Calculated properties

Task: estimate the r2SCAN+rVV10 result for the point defect Ru_Nb in tetragonal lanthanum niobate (substitution level 1/8).
Answer: energy of substitution 8.08 eV

Q: What does PET-MAD-S 1.6 (machine-learned potential) give for Zr₄AlC₂Sb (P6̄m2, No. 187)?
A: The elastic constant C44 is 96.33 GPa, the VRH Poisson's ratio is 0.212, the polycrystalline longitudinal sound velocity is 6.205 km s⁻¹, the polycrystalline transverse sound velocity is 3.752 km s⁻¹ and the Debye temperature from elastic constants is 474.3 K.

Q: What does GW (G0W0 from HSE06) give for ilmenite cadmium metastannate (R3̄, No. 148)?
A: The calculated width of the largest electronic gap close to EF is 2.968 eV and the calculated HOMO-LUMO energy gap ΔEHL is 2.968 eV.
In the lab, it shows a band gap of 3.07 eV (ilmenite).

Task: estimate the r2SCAN result for a neutral Mg vacancy in BaMgAg (I4/mmm) (30-atom cell, from the pure elements).
Answer: energy of formation 0.84 eV

Q: What does DD-RSH-CAM give for Al₄TeS₃Se₂ (Cm, No. 8)?
A: The calculated band gap Eg is 3.86 eV.

Task: estimate the r2SCAN result for the point defect Sb_Se (site 2 of 3) in TaW₃S₂Se₆ (P6̄m2, No. 187) (with 16.7% antimony).
Answer: DOS near EF (about ±0.4 eV) 0.353 states/eV per atom

Q: What does r2SCAN+D3(BJ) give for the point defect Sc_As (6-fold site) in As₂Se₃ (arsenic selenide) (C2/m, No. 12) (substitution level 1/12)?
A: The calculated width of the largest electronic gap close to EF is 0.935 eV and the calculated HOMO-LUMO energy gap ΔEHL is 0.935 eV.
Experimentally, undoped As2Se3 (phase not stated) has an optical gap of 1.78 eV (single crystal, 298 K, photon energy where absorption coefficient is 100 cm-1).

Task: estimate the r2SCAN result for BaZn2Si2 (I4/mmm).
Answer: lattice parameter a 4.495 Å, c-axis lattice parameter 10.11 Å, ρ_calc 5.270 g/cm³, ⟨dNN⟩ 2.692 Å and separation of the closest pair of atoms 2.439 Å
Measurements on it find a = 4.5, c = 10.2 Å.

Q: What does rev-vdW-DF2 give for Bi substituting for Ir in alpha-Li2IrO3 (C2/m) (1 in 6) (remark: doubtful: it includes the strain energy of another functional's geometry)?
A: The energy of substitution is 0.38 eV.

Task: estimate the r2SCAN result for a neutral Se vacancy (site 2 of 4) in HfZr2TaSe8 (C2/m) (24-atom cell, from the pure elements) (remark: doubtful: it includes the strain energy of another functional's geometry).
Answer: energy of formation 3.61 eV

Q: What does HISS give for the (100) surface of V5Au (Cmmm) (6.5 Å film) (remark: doubtful: it includes the strain energy of another functional's geometry)?
A: The E_surf is 2.75 J m⁻².

Task: estimate the PBEsol result for Mn₆Ge₂P(101̄0) surface (P6̄2m, No. 189) (t_film = 16.4 Å).
Answer: vacuum work function 4.63 eV

Q: What does PBEsol give for Fe₅Co₆Si (Immm, No. 71)?
A: The DOS near EF (about ±0.4 eV) is 0.851 states/eV per atom, the degree of spin polarisation around EF is -55.42 % and the maximum site-projected spin moment is 2.765 μB.

Q: What does HSE06 give for the (100) surface plane of MgTiO₃ (magnesium titanate) (P1̄, No. 2) (t_film = 15.1 Å)?
A: The E_surf is 0.81 J m⁻².

Task: estimate the r2SCAN+D3(BJ) result for a sheet of In5Ga3Te4Se4 (Cm) (2 layers).
Answer: average electron effective mass 0.30 m_e

Task: estimate the LDA result for the (110) surface of In2SbSe (P4/mmm) (8.9 Å film) (remark: doubtful).
Answer: DOS near EF (about ±0.2 eV) 0.270 states/eV per atom

Q: What does DD-PBE0 give for the point defect Cl_S in KLiS (P6₃/mmc, No. 194) (substitution level 1/8)?
A: The calculated width of the largest electronic gap close to EF is 3.361 eV and the calculated HOMO-LUMO energy gap ΔEHL is 0.000 eV.

Q: What does N12 give for Ta₄WMo (P4/mmm, No. 123) (remark: doubtful: it includes the strain energy of another functional's geometry)?
A: The heat of formation is -0.11 eV per atom.

Q: What does LDA give for La₆Ge₃I₅ (P1̄, No. 2)?
A: The DOS near EF (about ±0.4 eV) is 0.257 states/eV per atom.

Task: estimate the HSE06+BSE result for a freestanding sheet of CdI2-type silicon disulfide (P3̄m1, No. 164) (1-layer-thick film).
Answer: binding energy Eb of the lowest-energy direct exciton 0.879 eV and excitation energy of the lowest-lying bright excitonic state 2.394 eV

Task: estimate the HSE06 result for K₂Cu₂SiC₃ (I4mm, No. 107).
Answer: V/N 26.7 Å3/atom

Task: estimate the HSEsol result for the point defect Cd_Al in Ti₂TaAlC₂ (P3̄m1, No. 164) (with 25% cadmium).
Answer: DOS near EF (about ±0.4 eV) 0.296 states/eV per atom

Q: What does HSE06 give for LuSeO₃F(010) surface (P2₁/m, No. 11) (t_film = 6.9 Å)?
A: The E_surf is 0.40 J m⁻².

Task: estimate the PBEsol result for CdGa4O7 (C2/c).
Answer: bulk modulus B0 120 GPa

Task: estimate the HISS+SOC result for Hf₂Ni₂Zn₃ (C2/m, No. 12).
Answer: calculated band gap Eg 0.00 eV

Task: estimate the r2SCAN result for Ti4Ni3Ag5Al4 (P-43m).
Answer: heat of formation -0.23 eV per atom

Task: estimate the PBEsol result for chalcopyrite GaAlAs₂(110) surface (t_film = 18.0 Å).
Answer: E_surf 0.77 J m⁻²

Task: estimate the HISS result for SrCaAuAg(110) surface (F4̄3m, No. 216) (t_film = 5.2 Å) (remark: doubtful).
Answer: DOS near EF (about ±0.2 eV) 0.552 states/eV per atom

Q: What does vdW-DF3-opt2 give for Mg₂Zn₄Se₄TeS (Cm, No. 8)?
A: The average electron effective mass is 0.13 m_e.

Q: What does optB88-vdW give for Pb substituting for Zn in ZnTe (P6422) (1 in 12) (remark: doubtful: it includes the strain energy of another functional's geometry)?
A: The energy of substitution is 0.64 eV.

Task: estimate the HSE06 result for the point defect Se_Te in stannite Cu₂CdSiTe₄ (I4̄2m, No. 121) (substitution level 1/16).
Answer: calculated width of the largest electronic gap close to EF 1.244 eV and calculated HOMO-LUMO energy gap ΔEHL 1.244 eV

Task: estimate the LDA result for the (10-10) surface of Ti6Pb2O (P-3m1) (15.4 Å film).
Answer: DOS near EF (about ±0.2 eV) 1.150 states/eV per atom